Compound; Symmetry; Case; Theory; Remark; Result; experiment
Hg2Ge2As3P; C2; holes; r2SCAN with spin–orbit coupling; The undoped crystal's own electrons and holes change the coefficient by 10 μV/K or more up to 10¹⁹ per cm³ at 300 K, up to 10¹⁹ at 600 K and up to 10²⁰ at 900 K, and the second set's often at heavier doping and lower temperature too. Those values, of which some even have their sign reversed, hang on the gap, and on giving electrons and holes the same relaxation time. r2SCAN usually makes a gap too narrow. HSE06 gives these bands a gap of 0.04 eV; "thermopower at 300 K for a doping level of 1e+18 cm⁻³ 32 μV K⁻¹; thermopower at 300 K for a doping level of 1e+19 cm⁻³ 169 μV K⁻¹; thermopower at 300 K for a doping level of 1e+20 cm⁻³ 82 μV K⁻¹; thermopower at 300 K for a doping level of 1e+21 cm⁻³ 37 μV K⁻¹"; -
LaMn2Ge2; I4/mmm; -; PBEsol; -; bulk resistivity at room temperature 200.0 μΩ·cm; -
ordered Mg0.5Zn0.5Te; P3m1; -; r2SCAN and r2SCAN+rVV10; signs depend on the cell's orientation; "Pockels tensor component r33 (electronic part) -2.66 pm/V; Pockels tensor component r22 (electronic part) 1.75 pm/V; Pockels tensor component r13 (electronic part) 1.19 pm/V; Pockels tensor component r51 (electronic part) 1.23 pm/V"; -
RbLaS2; R-3m; -; r2SCAN+rVV10; -; V/N 30.4 A^3/atom; volume 30.54 Å³/atom (293 K, diffraction)
EuZn2As2; P-3m1; -; PBEsol; -; "majority-spin plasma energy 1.6 eV; Fermi-level DOS of majority-spin electrons 0.16 per eV per atom; electron-phonon coupling strength in the majority-spin channel 0.11; transport EPC parameter in the majority spin channel 0.14; plasma frequency of the minority-spin carriers 0.70 eV; minority-spin DOS at EF 0.012 per eV per atom"; -
BaPt4As6; C2/c; -; r2SCAN; -; "RMS atomic displacement (Ba, a axis, 298 K) 0.075 Å; rms vibrational amplitude of Ba in the b direction at 298 K 0.098 Å; 298 K rms displacement ⟨u_c²⟩^(1/2) of barium atoms 0.109 Å; RMS atomic displacement (Pt, a axis, 298 K) 0.066 Å; rms vibrational amplitude of Pt in the b direction at 298 K 0.064 Å; 298 K rms displacement ⟨u_c²⟩^(1/2) of platinum atoms 0.065 Å"; -
LiSrSbS3; P21/c; -; r2SCAN; -; "RMS atomic displacement (Sb, a axis, 298 K) 0.117 Å; rms vibrational amplitude of Sb in the b direction at 298 K 0.109 Å; 298 K rms displacement ⟨u_c²⟩^(1/2) of antimony atoms 0.110 Å; RMS atomic displacement (S, a axis, 298 K) 0.130 Å; rms vibrational amplitude of S in the b direction at 298 K 0.115 Å; 298 K rms displacement ⟨u_c²⟩^(1/2) of sulfur atoms 0.124 Å"; -
MgZn2O3; Cc; -; r2SCAN; -; "per-axis u_rms of O at T = 0 K 5.4 pm; per-axis u_rms of O at T = 300 K 8.1 pm; per-axis u_rms of Mg at T = 0 K 5.0 pm; per-axis u_rms of Mg at T = 300 K 8.0 pm; per-axis u_rms of Zn at T = 0 K 4.2 pm; per-axis u_rms of Zn at T = 300 K 8.4 pm"; -
skippenite (Bi2TeSe2); -; -; r2SCAN+rVV10; -; "per cent change in a-axis length for a unit-cell volume change of 1 per cent 0.16; Δc/c0 in percent at a ΔV/V0 of 1% 0.69"; -
La2SnS5; Pbam; holes; HSE06 with spin–orbit coupling; -; "peak relaxation-time-normalized power factor at 300 K 7.8 ×10¹⁰ W/(m K² s); peak relaxation-time-normalized power factor at 600 K 20 ×10¹⁰ W/(m K² s); peak relaxation-time-normalized power factor at 900 K 30 ×10¹⁰ W/(m K² s)"; -
Li3LaBi2; P-3m1; -; r2SCAN; -; constant-volume specific heat capacity at 298 K 0.239 J/(g K); -
Ba2Nb2O7; C2/m; -; r2SCAN; -; static dielectric constant ε0 8.0; -
Ba2Ca2P2S; I4/mmm; -; r2SCAN with spin–orbit coupling; The undoped crystal's own electrons and holes change the coefficient by 10 μV/K or more up to 10¹⁹ per cm³ at 900 K, and the second set's often at heavier doping and lower temperature too. Those values hang on the gap, and on giving electrons and holes the same relaxation time. r2SCAN usually makes a gap too narrow. HSE06 gives these bands a gap of 1.13 eV; "undoped Seebeck coefficient α at 600 K (scattering rate ∝ DOS) -615 μV K⁻¹; undoped Seebeck coefficient α at 900 K (scattering rate ∝ DOS) -425 μV K⁻¹"; -
Rb2Bi2(SeO3)3F2; Cm; -; r2SCAN; -; "average on-site force constant of Rb 46 N/m; average on-site force constant of Bi 172 N/m; average on-site force constant of Se 542 N/m; average on-site force constant of O 200 N/m; average on-site force constant of F 74 N/m"; -
Rb2SnSi3O9; P63/m; at 600 K; r2SCAN; -; "phonon frequency below which 50% of the heat is carried 54 1/cm; phonon frequency below which 90% of the heat is carried 370 1/cm"; -
GeRuS; Pmn21; -; r2SCAN; -; "k²_max (thickness-shear mode) 0.7 %; maximum e31,f 0.32 C/m²; highest figure of merit for piezoelectric energy harvesting 0.42 GPa"; -
hexagonal Fe3Ge; -; -; PBEsol; -; "resistivity ρa at T = 300 K 31 μΩ·cm; ρc(300 K) 11 μΩ·cm"; -
yttrium nitride; P63/mmc; holes; r2SCAN with spin–orbit coupling; -; "thermopower at 300 K for a doping level of 1e+18 cm⁻³ 423 μV K⁻¹; thermopower at 300 K for a doping level of 1e+19 cm⁻³ 231 μV K⁻¹; thermopower at 300 K for a doping level of 1e+20 cm⁻³ 81 μV K⁻¹; thermopower at 300 K for a doping level of 1e+21 cm⁻³ 39 μV K⁻¹"; -
Se2S; P1; holes; r2SCAN with spin–orbit coupling; The undoped crystal's own electrons and holes change the coefficient by 10 μV/K or more up to 10¹⁸ per cm³ at 900 K, and the second set's often at heavier doping and lower temperature too. Those values hang on the gap, and on giving electrons and holes the same relaxation time. r2SCAN usually makes a gap too narrow. HSE06 gives these bands a gap of 1.95 eV; "thermopower at 300 K for a doping level of 1e+18 cm⁻³ 628 μV K⁻¹; thermopower at 300 K for a doping level of 1e+19 cm⁻³ 430 μV K⁻¹; thermopower at 300 K for a doping level of 1e+20 cm⁻³ 242 μV K⁻¹; thermopower at 300 K for a doping level of 1e+21 cm⁻³ 97 μV K⁻¹"; -
LaScO2S; P4mm; CB electrons; r2SCAN with spin–orbit coupling; -; "thermopower at 900 K for a doping level of 1e+18 cm⁻³ -746 μV K⁻¹; thermopower at 900 K for a doping level of 1e+19 cm⁻³ -548 μV K⁻¹; thermopower at 900 K for a doping level of 1e+20 cm⁻³ -354 μV K⁻¹; thermopower at 900 K for a doping level of 1e+21 cm⁻³ -186 μV K⁻¹"; -
Na5Tb4Si4O16F; I-4; -; r2SCAN; -; "F_vib including zero-point energy at 50 K 72 meV/atom; F_vib including zero-point energy at 100 K 70 meV/atom; F_vib including zero-point energy at 200 K 60 meV/atom; F_vib including zero-point energy at 298 K 43 meV/atom; F_vib including zero-point energy at 600 K -45 meV/atom; F_vib including zero-point energy at 1000 K -216 meV/atom"; -
BeCdSn2As4; I-42m; holes; HSE06 with spin–orbit coupling; -; "maximum PF/τ at 300 K with a Seebeck coefficient of at least 100 μV/K in magnitude 6.3 ×10¹⁰ W/(m K² s); maximum PF/τ at 600 K with a Seebeck coefficient of at least 100 μV/K in magnitude 28 ×10¹⁰ W/(m K² s)"; -
Mn2VF6; P42/mnm; -; r2SCAN+U and HSE06; -; static dielectric constant ε0 6.0; -
Sc4InS2; Cmcm; -; r2SCAN; -; energy below which phonons contribute half of the electrical resistivity at 77 K 12 meV; -